LDA predicts that tetragonal Ba2BiTaO6 in P4/mmm (at 4 GPa) has a V/N of 15 Å^3/atom.
PBE predicts that emplectite (CuBiS2) has an average electron effective mass of 0.44 m_e.
PBE gives orthorhombic trimanganese carbide in Cmcm (at 6 GPa) (remark: doubtful) a V/N of 9 Å^3/atom.
GW (G₀W₀@PBEsol) predicts that cubic dilithium oxide in Fm-3m has a calculated direct gap Eg,dir of 7.947 eV.
GFN1-xTB (tight binding) predicts that orthorhombic Si2GeSn in Pmm2 (+2% uniaxial strain along [001]) has a V/N of 25 Å^3/atom.
PBEsol gives trigonal ZnPbSSe in P3m1 (remark: doubtful) a harmonic average of the effective mass of holes over crystal directions of 0.556 m_e.
GFN1-xTB (tight binding) gives 3C-SiC in F-43m (-1.2% uniaxial strain along [001]) a V/N of 11 Å^3/atom. In experiments on unstrained SiC (F-43m), the volume is 10.35 Å³/atom (diffraction).
PBEsol gives CsCl-type nickel monoaluminide a compression modulus of 174 GPa. In experiments on NiAl (Pm-3m), the bulk modulus is 166 GPa.